| Compound | Symmetry | Case | Method | Average volume per atom [Å3/atom] | lab value |
|---|---|---|---|---|---|
| LiCuS2 | Pnnm | -1.5% biaxial strain in the (010) plane | vdW-DF2 | 18.1 | - |
| InAl3N4 | P-6m2 | - | PET-OMat-S (machine-learned potential) | 11.5 | - |
| In5P2As3 | R3m | - | RPBE | 29.7 | - |
| ordered Si<sub>0.375</sub>Ge<sub>0.625</sub> | Pm | -1% biaxial strain in the (010) plane | DFT-PBE | 22.2 | - |
| ordered Ga<sub>0.25</sub>Al<sub>0.75</sub>N | Pm | Pm order with 42% unlike pairs | MACE-MPA-0 (machine-learned potential) | 10.9 | - |
| ZrTiGe2 | Pmmn | at 6 GPa | PET-OMat-S (machine-learned potential) | 17.0 | - |
| Li<sub>2</sub>MnFeO<sub>4</sub> | I-4m2 | -2% uniaxial strain along [110] | DFT-PBE | 8.9 | - |
| CoCu | P-6m2 | - | DFT-PBE | 11.5 | - |
| GaSn<sub>2</sub> | P2 | - | PET-MAD-S 1.6 (machine-learned potential) | 24.6 | - |
| ordered W<sub>0.25</sub>Mo<sub>0.75</sub> | P4/mmm | - | DFT-PBE | 16.0 | - |
| WMoO6 | P4/mmm | - | AM05+U | 13.7 | - |
| ordered Hf<sub>0.5</sub>Zr<sub>0.5</sub>O<sub>2</sub> | Pc | at 4 GPa | DFT-PBE | 11.6 | - |
| Ba<sub>2</sub>ScNbO<sub>6</sub> | P4/mmm | -3% biaxial strain in the (001) plane | DFT-PBEsol | 13.3 | - |
| ScNiZn | Cmcm | - | DFT-PBEsol | 14.9 | - |
| SiO2 | C2 | -1% biaxial strain in the (001) plane | DFT-PBE | 17.3 | unstrained SiO2 (P3221): volume = 12.54 Å³/atom (diffraction) |
| InAlNSb | Pmm2 | - | DFT-PBE | 21.4 | - |
| L10 NiCu | - | - | DFT-PBEsol | 10.8 | - |
| NaLaTi<sub>2</sub>O<sub>6</sub> | I-42m | -0.75% uniaxial strain along [001] | DFT-PBE | 11.7 | - |
| calcite-type AlBO<sub>3</sub> | - | - | DFT-PBE | 8.2 | volume = 7.91 Å³/atom (diffraction) |
| CaRu<sub>2</sub>PAs | I4mm | - | MACE-MPA-0 (machine-learned potential) | 17.3 | - |
| TiNbC2 | P4/mmm | - | DFT-r2SCAN | 10.9 | - |
| V<sub>3</sub>Pb | P6<sub>3</sub>/mmc | - | DFT-PBEsol | 15.7 | V3Pb (Pm-3n): volume = 15.04 Å³/atom (diffraction) |
| NiAgAl<sub>3</sub> | P3m1 | +3.6% biaxial strain in the (0001) plane | r²SCAN+rVV10 | 16.3 | - |
| Nb<sub>5</sub>TiC<sub>3</sub>B<sub>3</sub> | P3m1 | at 7.5 GPa | DFT-PBE | 11.2 | - |